DFT results

Compound & Symmetry & Case & Functional & Remark & Result & experiment \\
\hline
NiAs-type NiTe & - & - & HSE06 & - & computed electronic band gap 0.00 eV & - \\
Li₂CaPbO₄ & No. 121 & on the lattice of Li2CaGeO4 & HSE06@PBE & - & computed smallest valence-to-conduction band gap at the same k-point 3.179 eV & - \\
InGaBAs₃ & No. 44 & - & PET-OMat-S (machine-learned potential) & - & formation energy from the elements 0.03 eV per atom & - \\
LaIrSi3 & I4mm & -1% biaxial strain in the (001) plane & r2SCAN & - & near-Fermi-level density of states (DOS, window half-width ≈ 0.2 eV) 0.296 states/eV per atom; E(ε) − E(0) 2.678 meV atom⁻¹; average of the two in-plane principal stresses (tension taken as positive) -2.412 GPa & - \\
Rb₂HgO₂ & No. 139 & - & PBEsol & doubtful & linear thermal expansion coefficient parallel to the c axis at 300 K 7.436 ppm/°C & - \\
NbP₂ & No. 12 & - & PBEsol & - & average nearest-neighbor distance around P (CN = 6) 2.599 Å & - \\
B2 TiRu & - & - & PBEsol & - & room-temperature resistivity 5.1 micro-ohm cm & - \\
Al₂BP₃ & No. 156 & -2.4% biaxial strain in the (0001) plane, other dimensions held & PET-OMat-S (machine-learned potential) & - & E(ε) − E(0) 14.27 meV atom⁻¹; average of the two in-plane principal stresses (tension taken as positive) -5.601 GPa & - \\
NaCl-type NaBr & - & at 0.5 GPa & PBEsol & without LO-TO splitting & highest phonon wavenumber at q = 0 (without LO–TO splitting) 145 1/cm & NaBr (Fm-3m): highest zone-centre phonon 135 cm⁻¹ (film, far-infrared transmission) \\
Sr₆SnPbO₂ & No. 225 & - & PET-OMAD-S (machine-learned potential) & - & isotropic shear modulus μ (Hill approximation) 36.21 GPa; VRH Young's modulus 85.96 GPa; Γ-point frequency of the computational cell's topmost phonon branch 321.7 1/cm; mixing energy relative to Sr₃PbO and Sr₃SnO in the Pm-3m structure 0.073 meV atom⁻¹; Poisson's ratio (Voigt–Reuss–Hill average) 0.187; polycrystalline longitudinal elastic wave velocity v_l 4.127 km/s & - \\
PbBrCl & No. 129 & - & LDA & - & computed smallest valence-to-conduction band gap at the same k-point 2.614 eV & - \\
B2 NiAl & - & - & PBEsol & - & near-Fermi-level density of states (DOS, window half-width ≈ 0.2 eV) 0.410 states/eV per atom; ⟨v_F⟩ 7.079 10⁵ m/s; isotropic shear modulus μ (Hill approximation) 79.47 GPa; VRH Young's modulus 206.9 GPa; elastic constant C11 225.1 GPa; elastic constant C12 148.2 GPa & shear modulus 71.5 GPa (polycrystal, 295 K), Young's modulus 206 GPa (B2), C11 204.6 GPa (single crystal), C12 143.2 GPa (B2) \\
wurtzite CdS & No. 186 & - & r2SCAN & - & computed electronic band gap 1.60 eV & band gap 2.4 eV (295 K) \\
hexagonal Na₃Sb & - & - & mBJ & - & m_h* (harmonic average over directions) 0.601 m_e & - \\
BeMoO₄ & No. 216 & - & PET-OMat-S (machine-learned potential) & - & frequency of the lowest Γ-point optical mode (negative values denote imaginary frequencies) 58.12 1/cm & - \\
SiO₂ & No. 9 & - & PBEsol & - & mean atomic volume 15.5 Å3/atom & volume 14.65 Å³/atom (diffraction) \\
zinc-blende ZnS & - & +2.4% biaxial strain in the (001) plane & LDA & without LO-TO splitting & highest phonon wavenumber at q = 0 (without LO–TO splitting) 288 1/cm & unstrained ZnS (F-43m): highest zone-centre phonon 277.5 cm⁻¹ (16 K, Raman scattering) \\
ordered Si₀.₅Sn₀.₅ & No. 186 & +1.5% biaxial strain in the (0001) plane & PET-OMAD-S (machine-learned potential) & - & mean atomic volume 27.5 Å3/atom & - \\
ordered Sn₀.₅Ge₀.₂₅Si₀.₂₅ & No. 115 & - & RPBE & - & formation energy from the elements 0.09 eV per atom & - \\
Ti₂AlB & No. 194 & - & r2SCAN & - & formation energy from the elements -0.40 eV per atom & - \\
TiMoCu₂ & No. 99 & - & PBEsol & - & density ρ 8.245 g/cm^3; average nearest-neighbor distance ⟨d_NN⟩ 2.587 Å; a-axis lattice constant 3.142 Å; cell parameter along the c axis 5.528 Å; average of the 10 shortest interatomic distances from the Mo site 2.667 Å & - \\
ordered Ta₀.₅Nb₀.₅C & No. 164 & - & SevenNet-0 (machine-learned potential) & - & K_0 250 GPa & - \\
fluorite-type SrCl₂ & - & -4.5% uniaxial strain along [111] & r2SCAN & - & E(ε) − E(0) 5.774 meV atom⁻¹; axial stress under uniaxial loading (tensile positive) -1.364 GPa & - \\
TiSi₂C₃ & No. 119 & +1% biaxial strain in the (001) plane & PBEsol & - & ε_⊥ (normal to the (001) plane) -0.868 % & - \\